MACE-MPA-0 (machine-learned potential) run on InGaAs2 (R3m), neutral As vacancy (VAs) (next to 1 Ga and 3 In), relative to the pure elements, supercell of 32 atoms finished: defect formation energy = 1.58 eV
DFT (PBE) run on AuZr2 (001) surface (I4/mmm), slab thickness = 22.8 Å finished: work function = 4.07 eV
HSE03 run on Sc5InN6 (100) surface (C2/m), slab thickness = 14.3 Å finished: ionization energy = 3.77 eV
DFT (PBE) run on C15 LuFe2 (Fd-3m) finished: density of states within about 0.4 eV of the Fermi level = 0.928 states/eV per atom, spin polarisation near the Fermi level = -9.52 %, largest spin moment on one atom = 1.823 μB; vs measured: ordered moment = 1.67 μB (for Fe, polarized neutron scattering)
HSE06@PBE run on Al5PAs4 (100) surface (Imm2), slab thickness = 8.0 Å finished: calculated band gap = 1.93 eV
PET-OMAD-S (machine-learned potential) run on GeSc2Te4 (I-4m2) finished: volume = 28.0 Å³/atom
PBEsol+D3(BJ) run on CsKF2 (110) surface (P4/mmm), slab thickness = 11.4 Å finished: electron affinity = 0.72 eV
DFT (PBE) run on Ba2ZrPbO6 (P4/mmm), As substituting for O (AsO) (next to 2 Pb), 1-in-24 replacement finished: net spin moment of the cell = 1 μB, largest spin moment on one atom = 0.303 μB
DFT (PBE) run on Al3PAsSb (Cm), Te substituting for Sb (TeSb), 1-in-6 replacement (remark: doubtful: it includes the strain energy of another functional's geometry) finished: substitution energy = 0.19 eV
WC run on TaVNb2S8, freestanding sheet finished: density of states within about 0.4 eV of the Fermi level = 0.534 states/eV per atom, spin polarisation near the Fermi level = 18.36 %, largest spin moment on one atom = 1.130 μB
DFT (PBE) run on Ta2VC3 (110) surface (I4/mmm), slab thickness = 8.7 Å (remark: doubtful: the k-mesh, or the interpolation on it, may be too coarse) finished: density of states within about 0.2 eV of the Fermi level = 0.470 states/eV per atom
PW91 run on galena (PbS) (Fm-3m), (001) surface, 5.9 Å film (remark: doubtful: it includes the strain energy of another functional's geometry) finished: surface energy = 0.11 J/m2
DFT (PBE) run on Pt2Mo-type MoNi2 (110) surface, slab thickness = 10.5 Å finished: work function = 4.98 eV
DFT (PBE) run on Mg3Zn5Te8 (Pmm2), Ag substituting for Zn (AgZn) (site 3 of 3), 1-in-10 replacement finished: calculated widest gap near the Fermi level = 1.230 eV, calculated gap between filled and empty levels = 0.000 eV
DFT (PBEsol) run on Y2Sc3N5 (C2/m) (remark: doubtful) finished: shear modulus (Hill average) = 140.8 GPa, Young's modulus (Hill average) = 338.6 GPa, Poisson's ratio (Hill average) = 0.202
r2SCAN+rVV10 run on CoAs2 (P21/c), (010) surface, 8.7 Å film finished: work function = 5.03 eV
r2SCAN+D3(BJ)-ATM run on HfPtSe2Te2, freestanding sheet (remark: doubtful) finished: density of states within about 0.4 eV of the Fermi level = 0.205 states/eV per atom
revTPSS run on TaNb2N3 (P-62m), neutral Ta vacancy (VTa), relative to the pure elements, supercell of 36 atoms (remark: doubtful: it includes the strain energy of another functional's geometry) finished: defect formation energy = 4.14 eV
MACE-MPA-0 (machine-learned potential) run on Li4MgHg3 (Im-3m) finished: transverse speed of sound in a polycrystal = 1.471 km/s, elastic Debye temperature = 184.6 K
MACE-MPA-0 (machine-learned potential) run on AlIn3SbAs3 (R3m) finished: bulk modulus = 52 GPa
r2SCAN+SOC run on Th2Al (101) surface (I4/mcm), slab thickness = 13.5 Å finished: calculated band gap = 0.00 eV; vs measured: bulk Th2Al (C16 (Al2Cu type), I4/mcm): band gap = 0 eV (a metal, no gap)
vdW-DF2 run on InGaAlN3 (P3m1), (11-20) surface, 9.8 Å film (remark: doubtful: it includes the strain energy of another functional's geometry) finished: surface energy = 1.41 J/m2
WC run on SnSi3Ge4 (Cm), neutral Sn vacancy (VSn), relative to the pure elements, supercell of 32 atoms (remark: doubtful: it includes the strain energy of another functional's geometry) finished: defect formation energy = 2.07 eV
DFT-LDA run on ZrTiSe4 (P2/m), freestanding sheet, 2-layer finished: cleavage energy = 0.28 J/m2